Simulation summary

## UPSe [P4/nmm, no. 129]
PET-OMat-S (machine-learned potential) results
atomic volume: 20.7 Å³/atom
expt.: volume 21.30 Å³/atom (diffraction)

## YAu₂Zn₅ intermetallic [Immm, no. 71]
PET-OMAD-S (machine-learned potential) results
atomic volume: 17.2 Å³/atom

## ordered Mg₀.₈Zn₀.₂S [R3m, no. 160], +1.5% uniaxial strain along [11-20]
DFT (r2SCAN) results
atomic volume: 22.1 Å³/atom

## CdHgTiSe4 [I-4]
PET-MAD-S 1.6 (machine-learned potential) results
atomic volume: 28.0 Å³/atom

## sodium lead gallium oxide NaPb₂GaO₄ [I-42m, no. 121]
hybrid DFT (HSE06) results
atomic volume: 17.6 Å³/atom

## magnesium germanide (Mg₂Ge) [Pnma, no. 62], -1.6% biaxial strain in the (001) plane
DFT (r2SCAN) results
atomic volume: 19.3 Å³/atom

## InAl5As3P3 [P3m1], -0.75% uniaxial strain along [11-20]
DFT (r2SCAN) results
atomic volume: 22.4 Å³/atom

## Ag₃Cu₂NiSn₂ intermetallic [R3m, no. 160], at 8 GPa
PET-OMat-S (machine-learned potential) results
atomic volume: 15.6 Å³/atom